Calculated properties

At the r²SCAN level, LiVF4 in P2_1/c shows a calculated gap between filled and empty bands at the mesh's k-points, which can be wider than the band gap (0 if under 0.1 eV) of 1.08 eV.

At the PBEsol level, In3AlAs4 in P3m1 shows a density of 5.195 g/cm³, a mean distance to the nearest neighbour of 2.565 Å, a lattice constant a of 4.222 Å, a lattice constant c of 13.90 Å and a mean distance from the As site to its first shell of neighbours of 2.589 Å.

According to PBE, β-NiZn in Pm-3m (uniaxial [001] strain of -1.2%) has a density of states within about 0.2 eV of the Fermi level of 0.591 states/eV per atom and a mean Fermi velocity of 4.771 10⁵ m/s.

According to PBEsol, Co5Ge2Si3 in P4/mmm (at p = 6 GPa) has a lattice constant a of 2.726 Å, a lattice constant c of 14.47 Å, a density of 8.099 g/cm³, a mean distance to the nearest neighbour of 2.378 Å, a shortest distance from Co to its first shell of neighbours of 2.327 Å and a longest distance from Co to its first shell of neighbours of 2.726 Å.

At the PBEsol level, CdZn2S2Se in Imm2 shows a lattice constant a of 3.928 Å, a lattice constant b of 3.958 Å, a lattice constant c of 16.97 Å, a density of 4.861 g/cm³ and a mean distance to the nearest neighbour of 2.385 Å.

According to PBEsol, HfTi3Si8 in Amm2 has a density of states within about 0.4 eV of the Fermi level of 0.282 states/eV per atom.

At the PBEsol level, HfMoC2O8 in I-4m2 (at p = 1.5 GPa) shows a density of states within about 0.4 eV of the Fermi level of 0.277 states/eV per atom.

At the PBEsol level, NiAs-type ScTe shows a lattice constant a of 4.042 Å, a lattice constant c of 6.939 Å, a density of 5.836 g/cm³, a mean distance to the nearest neighbour of 2.908 Å, a shortest distance from Te to its first shell of neighbours of 2.908 Å and a longest distance from Te to its first shell of neighbours of 2.908 Å. In experiments on ScTe (P63/mmc), a = 4.12, c = 6.748 Å (NiAs type, 298 K) and the density is 5.65 g/cm³ (hexagonal, 298 K).

At the PET-OMat-S (machine-learned potential) level, Al3N2P in P3m1 (remark: without LO-TO splitting) shows a highest zone-center phonon of 768 cm-1.

According to PET-OMat-S (machine-learned potential), hexagonal-diamond Ge in P63/mmc has a volume of 24.0 Å³/atom. Measurements on Ge (Fd-3m) find a volume of 22.63 Å³/atom (diffraction).

According to PBE+D3(BJ), BiTaSe4 in P-6m2 (biaxially strained by -3% in the (0001) plane) has a lattice constant a of 3.449 Å, a lattice constant c of 13.43 Å, a density of 8.472 g/cm³, a mean distance to the nearest neighbour of 2.743 Å, a shortest distance from Se to its first shell of neighbours of 2.602 Å and a longest distance from Se to its first shell of neighbours of 2.884 Å.

At the PBEsol level, NbNiCo2 in P4/mmm shows a calculated band gap of 0.00 eV.

According to r²SCAN, a sheet of MoSeTe (+3% biaxial strain in its plane) (remark: doubtful) has an ionization potential of 5.71 eV.

At the PBE level, Ta in Im-3m (biaxially strained by +2% in the (001) plane) shows a density of 16.17 g/cm³, a mean distance to the nearest neighbour of 2.891 Å, a shortest distance from Ta to its first shell of neighbours of 2.891 Å, a longest distance from Ta to its first shell of neighbours of 2.891 Å and a strain normal to the (001) plane of -2.251 %. Measurements on unstrained Ta (cubic, Im-3m) find a density of 16.6 g/cm³.

According to PBE, TiS2 in P-3m1 has a density of states within about 0.2 eV of the Fermi level of 0.179 states/eV per atom and a mean Fermi velocity of 3.311 10⁵ m/s.

According to HSE06, Ga2TeSe in P-6m2 (-2% uniaxial strain along [11-20]) has a calculated smallest direct gap of 1.073 eV. Experiment gives GaTe0.5Se0.5 (alloy, monoclinic, C2/m) a band gap of 1.8 eV (nanostructure, photoluminescence).

According to PBEsol+D3(BJ), Cs2CuBiF6 in Fm-3m has an electron effective mass of 0.93 m_e.

At the PBEsol level, PtCuAl in P3m1 (at p = 9 GPa) (remark: without LO-TO splitting) shows a highest zone-center phonon of 381 cm-1.

According to PBEsol, Sr3Zr2O7 in I4/mmm (at the lattice parameters of Sr3Ti2O7) has a mean distance to the nearest neighbour of 2.093 Å and a mean distance from the Zr site to its 6 nearest neighbours of 1.980 Å.

According to PBE+U, Eu2Co2In in P4/mbm has a formation energy of 0.06 eV/atom.

According to PBE, InAl3C3 in P-6m2 (uniaxial [1-100] strain of -0.75%) has a volume of 13.7 Å³/atom.

At the LDA level, ZrTiSiGe in Pm (at p = 6 GPa) shows a longest distance from Si to its first shell of neighbours of 2.868 Å and a change in volume of -3.606 %.

According to r²SCAN, CrMnSi2 in Pmn2_1 (remark: doubtful: it includes the strain energy of another functional's geometry) has a formation energy of -0.07 eV/atom.

According to PBEsol, FeGe2 in Fmmm (at 10 GPa) has a volume of 13.0 Å³/atom.

According to HSE06@PBE, InGaN2 in P3m1 (biaxially strained by +1% in the (0001) plane) has a calculated smallest direct gap of 1.323 eV. In the lab, In0.5Ga0.5N (alloy, wurtzite, P63mc) shows a band gap of 1.75 eV (film, 295 K, optical absorption).

According to r²SCAN, Sr5Co2Cr3O14 in P1 has a largest spin moment on one atom of 3.050 μB.

According to PBE, Sc2ReO5 in P4/n (at the lattice parameters of Y2ReO5) has a hole mass (harmonic mean over directions) of 2.300 m_e.

At the GFN1-xTB (tight binding) level, InGa3P3Sb in Pmm2 (remark: without LO-TO splitting) shows a highest zone-center phonon of 344 cm-1.

At the PBEsol level, La2NiO4 in Fmmm (biaxially strained by -1.2% in the (110) plane) shows a volume of 12.8 Å³/atom. Experimentally, unstrained La2NiO4 (Cmce) has a volume of 13.39 Å³/atom (diffraction).

At the LDA level, HfGa2 in P6/mmm (remark: doubtful: it relaxed to a cell whose proportions differ from the given one's by over 8%) shows a volume of 16.4 Å³/atom. In experiments on HfGa2 (I41/amd), the volume is 17.36 Å³/atom (diffraction).

According to PBEsol, Ba5Bi3 in P63/mcm (+2% uniaxial strain along [1-100]) (remark: doubtful) has a density of states within about 0.4 eV of the Fermi level of 0.457 states/eV per atom.

According to PBEsol, AgNaO in P4/mmm has a calculated band gap of 0.00 eV.